First-principles data

r²SCAN+rVV10 predicts that rhombohedral LaNiCuGa (R3m, no. 160) (-1.5% uniaxial strain along [1-100]) has a mean density of states in a window of roughly ±0.2 eV centred on EF of 0.668 states/eV per atom, an average band velocity magnitude at EF of 4.128 10⁵ m/s, a total energy per atom referenced to zero strain of 1.573 meV atom⁻¹ and an axial stress under uniaxial loading (tensile positive) of -1.853 GPa. PET-OMat-S (machine-learned potential) gives monoclinic NaAsS2 (Pm, no. 6) a formation energy from the elements of -0.58 eV atom⁻¹. PBEsol gives monoclinic Sr2AuBiO6 (C2/m, no. 12) (remark: without LO-TO splitting) a highest Γ-point phonon frequency of 663 cm⁻¹. DD-r²SCANH predicts that CsClF (I4/mmm) has a theoretical band gap Eg of 7.28 eV. PBEsol gives ScGaAl2N4 (Pmm2) a formation energy from the elements of -1.24 eV atom⁻¹. r2SCAN predicts that orthorhombic Hf2TiAlC4 (Pmmm, no. 47) has a dimensionless electron–phonon coupling λel-ph of 0.580 and an electronic mean free path ℓ at 300 K of 6.166 nm. DD-PBE0 predicts that ZnAl2O4 spinel (-1.5% biaxial strain in the (001) plane) has a theoretical direct band gap of 7.271 eV. HSEsol+SOC predicts that tetragonal Ga4Ge2TeSe (I-4, no. 82) has an atomic volume of 24.6 A^3/atom. AK13 gives orthorhombic BaGa2S2Se2 (Cccm, no. 66) an average electron effective mass of 0.58 m_0. PBEsol predicts that rhombohedral MnAgF6 (R-3, no. 148) has a softest optical mode frequency at q = 0 (negative if unstable) of 65.04 cm⁻¹. HSE12 gives SrNiAuCd (R3m) a softest optical mode frequency at q = 0 (negative if unstable) of 67.87 cm⁻¹. r2SCAN gives rhombohedral BaPtZnIn (R3m, no. 160) (+0.75% uniaxial strain along [0001]) an average strain perpendicular to the loading direction of -0.139 %. DD-r²SCANH predicts that cubic LiTaRuPb (F-43m, no. 216) has a theoretical band gap Eg of 1.21 eV. M06-SX gives ReO3-type CaHfF6 a theoretical direct band gap of 10.32 eV. B3PW91 gives tetragonal K2TeBr6 (I4/m, no. 87) (on the lattice of Rb2TeBr6) a theoretical direct band gap of 3.600 eV. r2SCAN gives rhombohedral CsYIn2Br6 (R3, no. 146) an average electron effective mass of 2.44 m_0. r²SCAN+SOC gives tetragonal YFe2Ge2 (I4/mmm, no. 139) a mean density of states in a window of roughly ±0.4 eV centred on EF of 0.641 states/eV per atom, a maximum atom-resolved spin moment of 2.381 μ_B and a largest magnitude of the atomic orbital moment μL of 0.057 μ_B. HSE06 gives rhombohedral AcRhH6 (R-3m, no. 166) an atomic volume of 10.0 A^3/atom. TPSS gives alpha-GeTe (R3m, no. 160) (at 1.5 GPa) an atomic volume of 25.7 A^3/atom. As measured, GeTe (Fm-3m) at ambient pressure has a volume of 27.16 Å³/atom (diffraction). HSE06 predicts that orthorhombic V3Cr2 (Fmmm, no. 69) (remark: doubtful: it relaxed to a cell whose proportions differ from the given one's by over 8%) has a theoretical band gap Eg of 0.00 eV. r2SCAN gives tetragonal CaRhNiSi2 (I-4m2, no. 119) a mean density of states in a window of roughly ±0.2 eV centred on EF of 0.546 states/eV per atom. r2SCAN gives cubic PdSn (P213, no. 198) a resistivity ρ at 300 K of 66.1 μΩ-cm. GLLB-SC gives B4P2AsSb (P-4m2) (-4.5% uniaxial strain along [001]) a theoretical band gap Eg of 0.63 eV. LDA gives PbSnS2 (C2/m) an atomic volume of 23.8 A^3/atom.